DFT results

formula & space group & system & measured & method & remark & result \\
\hline
Sb$_{2}$SSeI$_{2}$ & Pmn2$_{1}$ & -1.2% uniaxial strain parallel to [010] & - & PBE+D4 & - & hole mass (harmonic mean over directions) 0.994 m_e \\
AgInCl4 & R-3m & - & - & PBE+D3(BJ) & doubtful & hole mass (harmonic mean over directions) 2.537 m_e \\
Hf$_{2}$GeSiO$_{8}$ & Pmmm & - & - & DFT-PBEsol & - & hole mass (harmonic mean over directions) 2.259 m_e \\
Ba$_{2}$PbSn$_{3}$O$_{9}$ & P4/mmm & - & - & DFT-PBE & doubtful & hole mass (harmonic mean over directions) 1.511 m_e \\
α-cesium lead chloride & - & - & - & vdW-DF-cx & - & hole mass (harmonic mean over directions) 0.196 m_e \\
InGa3O6 & Cm & - & - & DFT-PBEsol & doubtful & hole mass (harmonic mean over directions) 3.221 m_e \\
HfGeO4 & Cmmm & - & - & DFT-PBE & - & hole mass (harmonic mean over directions) 1.728 m_e; shear modulus (Hill average) 110.2 GPa; Young's modulus (Hill average) 281.0 GPa; Poisson's ratio (Hill average) 0.275; longitudinal speed of sound in a polycrystal 6.768 km/s \\
InGaAl4N6 & Cm & - & - & LAK & doubtful & hole mass (harmonic mean over directions) 1.066 m_e \\
Ba$_{2}$ZrTiO$_{6}$ & Amm2 & +1% uniaxial strain parallel to [100] & - & GLLB-SC & doubtful & hole mass (harmonic mean over directions) 1.528 m_e \\
Y$_{4}$AsO$_{4}$Cl & P2/m & - & - & DFT (r2SCAN) & doubtful & hole mass (harmonic mean over directions) 0.721 m_e \\
Mg$_{3}$Zn$_{2}$CdSe$_{6}$ & P31m & - & - & PBEsol+U & - & hole mass (harmonic mean over directions) 0.340 m_e; shear modulus (Hill average) 17.58 GPa; Young's modulus (Hill average) 47.51 GPa; elastic constant C11 78.63 GPa; elastic constant C12 43.60 GPa \\
cubic cesium lead bromide & Pm$\bar{3}$m & - & CsPbBr3 (Pnma): hole mass = 0.26 m_e (angle-resolved photoelectron spectroscopy) & TASK & - & hole mass (harmonic mean over directions) 0.210 m_e \\